First-principles data

## Zn8S6SeTe (Cm)
GGA-PBE results
remark: doubtful: it includes the strain energy of another functional's geometry
energy of formation: -0.72 eV/atom

## TiCo₂Al₂ (I4mm), (110)-oriented surface, 7.9 Å film
GGA-PBEsol results
surface energy: 2.15 J/m2

## Nb₄As₃P (Cm), (010)-oriented surface, 3.4 Å film
GGA-PBEsol results
calculated band gap: 0.00 eV

## cubic spinel CuRh₂O₄
GGA-PBE results
remark: doubtful
density of states within about 0.4 eV of the Fermi level: 0.638 states/eV per atom
spin polarisation near the Fermi level: -29.36 %

## Zr₂CN (R3̄m), Cl_C center, 1 in 8
PET-OMat-S (machine-learned potential) results
substitution energy: 1.12 eV

## sphalerite ZnTe
HSE results
calculated band gap: 2.38 eV
measured: band gap = 2.26 eV (cubic, 300 K)

## CaAl₂PbSi (P3m1), (112̄0)-oriented surface, 6.5 Å film
PET-OMat-S (machine-learned potential) results
surface energy: 0.55 J/m2

## GaAlSe₃ (Cm), (010)-oriented surface, 3.8 Å film
GGA-PBEsol results
electron affinity: 4.26 eV

## scheelite-type PbWO4 (I41/a)
GGA-PBEsol results
mean electron mass: 0.97 m_e

## Nb₃Sb (P4₂/mmc), under -1.6% of biaxial strain in the (001) plane
LAK results
remark: doubtful
density of states within about 0.4 eV of the Fermi level: 0.475 states/eV per atom

## α-quartz SiO₂ (P3₂21)
PET-OMAD-S (machine-learned potential) results
volume: 12.9 Å³/atom
measured: volume = 12.58 Å³/atom (diffraction)

## Ga4PAs3 (Amm2), neutral P-on-Ga antisite (next to 4 As), under -1.5% of biaxial strain in the (001) plane, 48-atom cell
GGA-PBEsol results
mean outward shift of the defect site's first shell of neighbours: -0.016 Å
largest shift of a host atom: 0.042 Å

## 1T-CrTe₂, 2D sheet, 1 layer
rev-vdW-DF2 results
work function: 5.30 eV

## GeSi₂ (Cm), Si_Ge[0] center (site 3 of 3), 36-atom cell, Ge-rich
GGA-PBE results
remark: doubtful: it includes the strain energy of another functional's geometry
defect formation energy: -0.08 eV

## Mg₂PCl (P3m1)
GGA-PBE results
calculated smallest direct gap: 1.777 eV

## MgB₂Si₂ (P2₁/c)
r²SCAN results
density of states within about 0.4 eV of the Fermi level: 0.224 states/eV per atom